Simulation summary

Co3Cu2Ge [Cmmm] by DFT-LDA → total magnetic moment per atom 0.43 Bohr magnetons per atom
VSnO2 [No. 166] by r²SCAN+SOC → total magnetic moment per atom 0.50 Bohr magnetons per atom
MnPd2Ga [Fm-3m] by optPBE-vdW → total magnetic moment per atom 1.02 Bohr magnetons per atom
NiPt [R-3m], +2.25% biaxial strain in the (10-10) plane, other dimensions held by rev-vdW-DF2 → total magnetic moment per atom 0.49 Bohr magnetons per atom [lab value: unstrained Ni0.5Pt0.5 (alloy, Fm-3m): saturation moment per atom = 0.22 μB (average moment per atom)]